Simulation summary

At the GFN1-xTB (tight binding) level, 4H hexagonal metallic silver (+1.2% biaxial strain in the (0001) plane) shows a volume of 19.1 Å³/atom. As measured, unstrained Ag (P63/mmc) has a volume of 18.04 Å³/atom (diffraction).
At the r²SCAN level, defect chalcopyrite zinc selenogallate shows a volume of 24.2 Å³/atom.
At the CHGNet 0.3.0 (machine-learned potential) level, Sr in P63/mmc shows a volume of 54.8 Å³/atom. In experiments on Sr (Fm-3m), the volume is 56.32 Å³/atom (diffraction).
At the GGA-PBE level, cubic Cs2AuInBr6 in Fm-3m (at 1.5 GPa) shows a volume of 33.2 Å³/atom.
At the GGA-PBE level, tetragonal GeSi5N8 in I-4 shows a volume of 10.1 Å³/atom.
At the GGA-PBEsol level, cubic barium boride (BaB6) in Pm-3m shows a volume of 10.9 Å³/atom. Experiment gives it a volume of 11.11 Å³/atom (diffraction).
According to LDA, PdFe in R-3m has a volume of 12.8 Å³/atom.
According to MACE-MPA-0+D3(BJ) (machine-learned potential), Mg2CdZnO4 in P3m1 (P3m1 order with 30% unlike pairs) has a volume of 13.0 Å³/atom.
At the GGA-PBE level, trigonal MoNb2N3 in P-3m1 shows a volume of 10.6 Å³/atom.
At the RPBE level, trigonal CGeSi in P3m1 shows a volume of 15.2 Å³/atom.
According to r²SCAN, ScAuSi in P-6m2 (-1.5% biaxial strain in the (0001) plane) has a volume of 17.4 Å³/atom. In experiments on unstrained ScAuSi (P-6m2), the volume is 17.42 Å³/atom (diffraction).
According to rigid-ion Morse (force field), α-PbO2-type germanium(IV) oxide has a volume of 9.3 Å³/atom. When GeO2 (P42/mnm) is measured, the volume is 9.20 Å³/atom (diffraction).
According to GGA-PBE, Pt in Fm-3m has a volume of 15.7 Å³/atom. In experiments on it, the volume is 15.09 Å³/atom (diffraction).
At the GGA-PBE level, L12 PdAu3 in Pm-3m shows a volume of 17.2 Å³/atom.
At the PW91 level, tetragonal SrCaHf2O6 in P4/mmm shows a volume of 14.0 Å³/atom.
According to GGA-PBE, L10 NiZn has a volume of 12.0 Å³/atom. Measurements on NiZn (P4/mmm) find a volume of 12.19 Å³/atom (diffraction).
According to GGA-PBEsol, tetragonal PFeO3 in P4mm (at 5 GPa) has a volume of 10.8 Å³/atom.
According to MACE-MPA-0 (machine-learned potential), monoclinic MgZn5O6 in Cm (+0.8% biaxial strain in the (001) plane) has a volume of 12.5 Å³/atom.
At the PET-OMAD-S+D3(BJ) (machine-learned potential) level, GeHf3O8 in Immm shows a volume of 11.5 Å³/atom.
At the PET-OMAD-S (machine-learned potential) level, orthorhombic ZrHfSi2 in Pmmm shows a volume of 17.3 Å³/atom.
According to CHGNet 0.3.0 (machine-learned potential), monoclinic manganese thiochromite (MnCr2S4) in C2/m has a volume of 17.6 Å³/atom. As measured, MnCr2S4 (Fd-3m) has a volume of 18.45 Å³/atom (diffraction).
According to GGA-PBE, hexagonal LiBeBi in P63/mmc has a volume of 21.2 Å³/atom.
According to PET-OMat-S (machine-learned potential), orthorhombic Ba2MnVO6 in Pmm2 has a volume of 13.5 Å³/atom.
At the PET-MAD-S 1.6 (machine-learned potential) level, trigonal AsAl3B2N6 in P3m1 shows a volume of 9.4 Å³/atom.
According to SevenNet-0 (machine-learned potential), rhombohedral Hf2Ti2TaN5 in R3m has a volume of 10.7 Å³/atom.
At the PET-MAD-S 1.6 (machine-learned potential) level, body-centered cubic elemental lithium shows a volume of 21.4 Å³/atom. Experimentally, it has a volume of 21.61 Å³/atom (293 K, diffraction).
According to GGA-PBE, monoclinic W4Hf3Si5 in Cm (-1.5% biaxial strain in the (001) plane) has a volume of 16.5 Å³/atom.
According to GGA-PBEsol, tetragonal MnFeAs in P4/nmm has a volume of 12.9 Å³/atom. As measured, it has a volume of 14.00 Å³/atom (diffraction).
At the revPBE level, tetragonal CuCoAl2 in P4/mmm shows a volume of 12.7 Å³/atom.
According to GGA-PBEsol, hexagonal lanthanum scandium oxide (LaScO3) in P63/mmc (+3% uniaxial strain along [0001]) has a volume of 14.9 Å³/atom. Measurements on unstrained LaScO3 (Pnma) find a volume of 13.31 Å³/atom (diffraction).
At the PET-OMAD-S+D3(BJ) (machine-learned potential) level, monoclinic HfSnS2Se2 in Pm shows a volume of 22.2 Å³/atom.
At the r²SCAN level, orthorhombic W6Mo in Fmmm (+1% biaxial strain in the (010) plane) shows a volume of 15.9 Å³/atom.